crystal & space group & system & method & remark & theoretical lowest direct bandgap [eV] & observed \\
\hline
spinel CdIn2O4 & Fd-3m & - & revTPSS & - & 1.09 & - \\
Al1 Li1 O6 Si2 & C2/c & - & HSEsol & - & 7.69 & - \\
Ba4 Cl2 Ge3 S9 & P63 & - & r2SCAN0 & - & 4.94 & band gap = 2.91 eV (hexagonal) \\
braunite Mn7SiO12 & - & - & PBEsol & - & 0.13 & - \\
stibnite (Sb2S3) & - & on the r2SCAN+rVV10 structure & QSGW with the vertex & - & 2.10 & smallest direct gap = 1.72 eV (single crystal, direct, optical absorption) \\
Zn2Mo3O8 & P63mc & - & HSE06+D3 & - & 3.00 & smallest direct gap = 1.9 eV (single crystal, photoelectrochemical photocurrent spectrum) \\
wurtz-stannite Cu2CdSiS4 & - & on the r2SCAN structure & B3LYP & - & 2.64 & band gap = 2.52 eV (powder, UV/Vis/NIR diffuse reflectance) \\
defect chalcopyrite CdGa2S4 & I-4 & - & HSEsol & - & 3.30 & smallest direct gap = 3.25 eV (thiogallate, 300 K, forbidden transition, optical) \\
CsSmCdSe3 & Cmcm & on the r2SCAN+rVV10 structure & LC-ωPBE & 4f levels left out & 7.68 & band gap = 2.47 eV (single crystal, (010) face) \\
In1 K1 Se2 & C2/c & - & PBE0 & - & 3.16 & In1 K1 Se2 (C2/c): band gap = 2.71 eV (film, UV/visible spectroscopy) \\
Cl2 Yb1 & Pbca & - & HSE06 & - & 3.40 & - \\
Ag2Mo2O7 & P-1 & - & PBE0 & it relaxed far from the starting structure & 4.21 & smallest direct gap = 2.71 eV (diffuse reflectance) \\
BGO (Bi4Ge3O12) & - & on the r2SCAN structure & HSE06 with spin-orbit coupling & - & 4.52 & band gap = 4.1 eV (eulytite, 298 K, approximate) \\
Li2 O3 Si1 & Cmc21 & - & PBE0 & - & 8.24 & - \\
Cd1 Cs1 Se3 Y1 & Cmcm & on the r2SCAN+rVV10 structure & LC-ωPBE & - & 7.78 & optical gap = 2.54 eV (for light along the 11.1 Å axis, at an unstated temperature, by optical absorption, on a single crystal) \\
zinc-blende AlP & F-43m & on the r2SCAN structure & HSE06 & - & 4.15 & smallest direct gap = 3.62 eV (zincblende, 298 K) \\